Calculated properties

- tantalum(V) oxybromide [C2/m]: r²SCAN+rVV10 per-atom electron population of the occupied Ta(5d) states 2.7, occupied Ta 5d band centre relative to the VBM -3.17 eV, per-atom electron population of the occupied O(2p) states 4.8, occupied O 2p band centre relative to the VBM -3.19 eV, per-atom electron population of the occupied Br(4p) states 5.2, occupied Br 4p band centre relative to the VBM -1.61 eV
- K4ThPa3O12 (potassium thorium protactinium oxide) [Im-3m]: DFT (r2SCAN) average volume per atom 16.9 Å³ per atom
- RbTeF5 [Pnma]: DFT (r2SCAN) average volume per atom 17.8 Å³ per atom; vs observed: volume 18.03 Å³/atom (diffraction)
- Tm2Cr2C3 (thulium chromium carbide) [C2/m]: DFT (r2SCAN) ρ × λ (worst axis) 56.4 ×10⁻¹⁶ Ω m²
- Na4Ni7(PO4)6 [Cm]: r²SCAN+U b-axis hole effective mass 4.4 m_0, effective hole mass along a direction 2° from the a axis 7.3 m_0
- KAcO2 (potassium actinium oxide) [R-3m]: DFT (r2SCAN) electron mass m* in the basal (ab) plane 0.39 m_0, conduction-band effective mass along c 0.43 m_0
- NaAcTe2O8 [I-4]: DFT (r2SCAN) hole effective mass in the ab plane 12 m_0, c-axis hole mass mh,c 21 m_0
- Gd4CoI5 (gadolinium cobalt iodide) [P-1]: r²SCAN+rVV10 calculated electronic band gap 0.00 eV
- intermetallic Au4GaBi5 [C2/m]: r²SCAN+rVV10 average Bader charge of Au -0.65 e, average Bader charge of Ga 0.66 e, average Bader charge of Bi 0.39 e
- intermetallic Au4AlSn5 [C2/m]: DFT (r2SCAN) per-atom electron population of the occupied Sn(5p) states 2.4, EF-referenced center of mass of the occupied Sn 5p partial DOS -3.17 eV
- Am(BF4)2 [C2/m]: DFT (r2SCAN) magnetization 0.63 T
- CoMnFeO4 (cobalt manganese iron oxide) [P4122]: r²SCAN+U net spin moment 0.86 μB per atom
- RhPtGe2 (rhodium platinum germanide) [Pmc21]: DFT (r2SCAN) average Bader charge of Rh -0.41 e, average Bader charge of Pt -0.66 e, average Bader charge of Ge 0.54 e
- intermetallic BaCaAu2Sn2 [P-3m1]: DFT (r2SCAN) E_f -0.80 eV atom⁻¹
- intermetallic Mg2IrAg [P4/mmm]: DFT (r2SCAN) bare conduction-electron plasma energy Ep 6.03 eV, minimum unscreened ħω_p over polarizations 5.68 eV, lowest plasmon energy 14.00 eV, −Re(ε)/Im(ε) at a wavelength of 633 nm 0.56, total solar absorptance of an opaque surface 33 %, visible light transmission (VLT) through a 10 nm film 31 %
- Zr5S4 (zirconium sulfide) [I4/m]: DFT (r2SCAN) electronic density of states at the Fermi level N(EF) 0.71 per eV per atom
- C10H13ClN2O4 [P21]: r²SCAN + spin-orbit coupling VB spin splitting 0.00 meV, spin splitting ΔCB 0.00 meV
- La2Au2Si3 (lanthanum gold silicide) [Cmcm]: DFT (r2SCAN) real part of the dielectric function at 633 nm 1.8, imaginary part of the dielectric function at 633 nm 25
- Y2RuSnC (yttrium ruthenium tin carbide) [P4/mmm]: DFT (r2SCAN) interband imaginary permittivity ε″ at 0.5 eV 45, interband imaginary permittivity ε″ at 0.75 eV 32, interband imaginary permittivity ε″ at 1 eV 21, interband imaginary permittivity ε″ at 1.25 eV 17, interband imaginary permittivity ε″ at 1.5 eV 16, interband imaginary permittivity ε″ at 2 eV 17
- Ti2InS [R3m]: DFT (r2SCAN) first-neighbor distance r(Ti–S) 2.35 angstrom, first-neighbor distance r(Ti–In) 2.98 angstrom
- C6H12Cl6N8O2P6 [P-1]: r²SCAN+rVV10 hole effective mass along a direction 13° from [111] 8.2 m_0, hole effective mass along a direction 7° from [11−1] 26 m_0, hole effective mass along a direction 12° from [1−10] 35 m_0
- Mg2PtGe (magnesium platinum germanide) [P21/m]: DFT (r2SCAN) R at λ = 450 nm 47 %, R at λ = 550 nm 43 %, R at λ = 633 nm 52 %, R at λ = 650 nm 53 %
- BaAl2(P2O7)2 [P-1]: r²SCAN + spin-orbit coupling VB spin splitting 0.00 meV, linear-in-k valence-band spin-splitting parameter 0.00 eV Å, spin splitting ΔCB 0.00 meV, spin-splitting parameter α of the conduction band 0.00 eV Å
- Sr2MgSbO6 [Fm-3m]: DFT (r2SCAN) magnetization 0.091 T, P(EF) -91 %
- Fe2Al3Si3 (iron aluminum silicide) [P21/c]: DFT (r2SCAN) ρ × λ (worst axis) 80.8 ×10⁻¹⁶ Ω m²
- intermetallic Ta2Ru3In [P4/mmm]: DFT (r2SCAN) E_f -0.40 eV atom⁻¹
- C7H9ClN4O2 [P-1]: r²SCAN+rVV10 average volume of carbon atoms by Bader partitioning 7.9 Å^3, average volume of hydrogen atoms by Bader partitioning 6.0 Å^3, average volume of oxygen atoms by Bader partitioning 15.5 Å^3, average volume of nitrogen atoms by Bader partitioning 11.8 Å^3, average volume of chlorine atoms by Bader partitioning 27.2 Å^3
- Sc2Co5SnB2 (scandium cobalt tin boride) [P4/mbm]: DFT (r2SCAN) ωp 2.47 eV, root-mean-square Fermi velocity 3.20 ×10⁵ m/s, ρ0 × λ 28.1 ×10⁻¹⁶ Ω m², minimum plasma energy ħω_p 1.92 eV, plasma frequency along the direction where it is highest 3.31 eV, ρ0λ along the best axis 18.7 ×10⁻¹⁶ Ω m²
- intermetallic SrNi2In [R3m]: DFT (r2SCAN) color coordinate L* 79, CIELAB a* 6, CIELAB b* 5, C* (CIELAB color) 7
- intermetallic NiCu5Zn [Cm]: DFT (r2SCAN) interband imaginary permittivity ε″ at 0.5 eV 36, interband imaginary permittivity ε″ at 0.75 eV 15, interband imaginary permittivity ε″ at 1 eV 14, interband imaginary permittivity ε″ at 1.25 eV 16, interband imaginary permittivity ε″ at 1.5 eV 16, interband imaginary permittivity ε″ at 2 eV 15
- MgZn6Ga6 [Immm]: DFT (r2SCAN) per-atom electron population of the occupied Zn(3d) states 10, EF-referenced center of mass of the occupied Zn 3d partial DOS -8.11 eV, per-atom electron population of the occupied Ga(4s) states 1.5, EF-referenced center of mass of the occupied Ga 4s partial DOS -6.06 eV, per-atom electron population of the occupied Ga(4p) states 2.6, EF-referenced center of mass of the occupied Ga 4p partial DOS -3.94 eV
- intermetallic CaPd6Pt6 [Immm]: DFT (r2SCAN) average Bader charge of Ca 1.50 e, average Bader charge of Pd 0.02 e, average Bader charge of Pt -0.27 e